Simulation summary

With SCAN, we obtain for an Al_Ge center (site 1 of 2) in ordered Ge1.5Si1.5N4 [C2, #5] (1 in 6) a theoretical widest gap near the Fermi level of 3.341 eV and a theoretical gap between filled and empty levels of 0.000 eV. With SevenNet-0+D3(BJ) (machine-learned potential), we obtain for a freestanding sheet of Sb2Se2Te [R3m, #160] (2 layers) a cleavage energy of 0.42 J/m2. Calculations on a freestanding sheet of LiO4Br with PBE yield an electron affinity of 4.73 eV. Calculations on a neutral Mg vacancy (7-fold site) in Mg3Sb2 [P-3m1] (under -1.5% of biaxial strain in the (0001) plane, 45-atom cell, Mg-rich) with BLYP (remark: doubtful: it includes the strain energy of another functional's geometry) yield a defect formation energy of 1.21 eV. Calculations on a Zn_Ga center in hexagonal GaN (1 in 18) with PBEsol (remark: doubtful) yield a net spin moment of the cell of 0.306 μB and a largest spin moment on one atom of 0.035 μB. With PET-OMat-S (machine-learned potential), we obtain for a neutral V_Ni center (next to 7 Fe and 5 Ni) in NiFe [Fmmm, #69] (32-atom cell, Ni-rich) a defect formation energy of 1.70 eV. Calculations on TaNb3V2C6 [C2/m] with SevenNet-0 (machine-learned potential) yield a volume of 10.6 Å³/atom. With revPBE, we obtain for MgGeO3 [C2/m, #12] (remark: doubtful) a hole mass (harmonic mean over directions) of 5.657 m_e. Calculations on YAgTe2 [P-42_1m, #113] with HSE06 yield a theoretical band gap of 1.61 eV. Calculations on YScAl2N4 [I-4m2, #119] with RPBE (remark: doubtful: it includes the strain energy of another functional's geometry) yield an energy of formation of -1.32 eV/atom. With PBEsol, we obtain for the (010) surface of Al5PAs3Sb [Imm2] (8.2 Å film) an electron affinity of 4.29 eV. Calculations on a freestanding sheet of ordered In0.5Ga0.5Se [R3m, #160] (2 layers) with PBE+D3(BJ) yield a theoretical smallest direct gap of 1.135 eV. With PBE+D3(BJ), we obtain for As substituting for Se (next to 2 Ti and 1 Zr) in ZrTiSe2Te2 [Pm] (1 in 8) a substitution energy of 1.33 eV. Calculations on α-quartz SiO2(0001) surface (10.9 Å film) with HSEsol yield a theoretical smallest direct gap of 5.413 eV. In the lab, bulk SiO2 (P42/mnm) shows an optical gap of 8.75 eV (single crystal, 290 K, optical absorption threshold). With PBE, we obtain for a neutral V_S center in a sheet of NbS2 (36-atom cell, S-rich) a defect formation energy of 1.55 eV. Calculations on ordered GaP0.4Sb0.6 [Imm2, #44] with r2SCAN yield a volume of 25.1 Å³/atom. With LDA, we obtain for spinel MgGa2O4 [Fd-3m] an energy of formation of -2.50 eV/atom. With PBE+D3(BJ), we obtain for ZrSnN2Cl2 [C2/m, #12] a mean electron mass of 0.67 m_e. With PBEsol, we obtain for KFeS2 [C2/c, #15] a largest spin moment on one atom of 2.660 μB. Measurements on it find an ordered moment of 2.43 μB (powder, for Fe, neutron diffraction). Calculations on an O_C center in HfTiCSi [Pmn2_1, #31] (12.5% O) with PBEsol yield a lattice constant a of 3.041 Å, a lattice constant b of 6.953 Å, a lattice constant c of 5.268 Å, a mean distance from the doped site to its 7 nearest neighbours of 2.356 Å and a change in volume per atom of 3.459 %. With HSE06, we obtain for a freestanding sheet of Ge4H an ionization energy of 4.71 eV. Calculations on GeSc2Te4(100) surface [I-4m2, #119] (8.9 Å film) with PBE yield an electron affinity of 4.16 eV. With rev-vdW-DF2, we obtain for a neutral V_Mo center in 2H-MoTe2 (24-atom cell, Te-rich) (remark: doubtful) a defect formation energy of 2.27 eV. Calculations on ordered Ta2.5Nb0.5S2O2 [Pm, #6] with PBEsol yield an energy of formation of -1.53 eV/atom.